LaIn3 (Pm-3m) was studied in r2SCAN (remark: doubtful), where its electron-phonon coupling parameter equals 0.594. Experimentally, it has an electron–phonon coupling constant of 0.44 (by McMillan's formula, from Tc and heat capacity).
Within TPSS, NaSbF6 (Fm-3m) (uniaxially strained by -1.5% along [111]) is found to have a calculated lowest direct band-gap energy E_dir of 5.290 eV.
Within PBEsol, ordered InP0.5As0.5 (P-4m2) is found to have a ρ of 5.202 g/cm3, a mean NN distance of 2.584 angstrom, a lattice constant a of 4.234 angstrom, a cell length c of 11.95 angstrom and an avg. NN distance at the In site (4 neighbors) of 2.591 angstrom.
Within PET-OMat-S (machine-learned potential), TiVMoC2 (R3m) is found to have a C44 of 91.00 GPa, a Poisson's ratio from the Hill-averaged bulk and shear moduli of 0.278, a longitudinal acoustic velocity (polycrystalline average) of 7.676 km s⁻¹, a transverse acoustic velocity vT in polycrystalline form of 4.254 km s⁻¹ and a Debye temperature from elastic constants of 630.2 K.